Simulation summary

LiZrIrNi [#216] / SevenNet-l3i5 (machine-learned potential) / arithmetic mean of the Voigt and Reuss shear moduli 31.56 GPa / isotropic Young's modulus in the Voigt–Reuss–Hill (VRH) scheme 87.75 GPa / single-crystal elastic constant C11 152.4 GPa / single-crystal elastic constant C12 123.6 GPa / single-crystal elastic constant C44 53.00 GPa / Poisson's ratio (Voigt–Reuss–Hill average) 0.390
SrCa2NSb [P4/mmm] / PET-OMAD-S+D3(BJ) (machine-learned potential) / mean atomic volume 22.8 Å³ per atom
GaAlB₃N₅ [#160] / SevenNet-l3i5 (machine-learned potential) / B0 266 GPa
Rb₃AuBr₂ [#71] / GGA-PBEsol / S-wave velocity of the polycrystalline material 1.224 km/s / θD from elastic constants 118.5 K
MoAl [#227] / PET-OMAD-S (machine-learned potential) (remark: without LO-TO splitting) / ω_max(Γ) 349 1/cm
AlB₃P₄ [#160] / GGA-PBEsol / lowest zone-centre optic mode frequency (negative when imaginary) 97.11 1/cm
BaZrO₃ [#140], +3% shear strain between [110] and [001] / r²SCAN+D3(BJ)-ATM (remark: without LO-TO splitting) / ω_max(Γ) 803 1/cm; vs measured: unstrained BaZrO3 (cubic perovskite, Pm-3m): highest zone-centre phonon = 516 cm⁻¹ (single crystal, infrared reflectivity with Kramers-Kronig analysis)
Ba2ReH7 [Cm], +0.8% biaxial strain in the (001) plane / r²SCAN (remark: without LO-TO splitting) / ω_max(Γ) 1998 1/cm
Ge₂Si [#119], +4.5% shear strain between [001] and [110] / HSE / calculated minimum vertical band gap 0.884 eV
KRhTe₂ [#164] / TASK / calculated minimum vertical band gap 1.433 eV
Ba₂WO₅ [#62], +2.4% uniaxial strain along [100] / r²SCAN / lowest zone-centre optic mode frequency (negative when imaginary) -48.89 1/cm / one-third of the trace of the high-frequency dielectric tensor 4.177 / n∞ (orientational average) 2.044
Al₅As₂P₃ [#160], -1.5% biaxial strain in the (0001) plane / GGA-PBEsol / calculated minimum vertical band gap 2.082 eV